* WC-type TaC: PBE volume 11.5 Å³/atom [experiment: TaC (Fm-3m): volume 11.04 Å³/atom (diffraction)]
* HgNa2O2 (I4/mmm): SevenNet-l3i5 (machine-learned potential) volume 16.3 Å³/atom [experiment: volume 15.49 Å³/atom (diffraction)]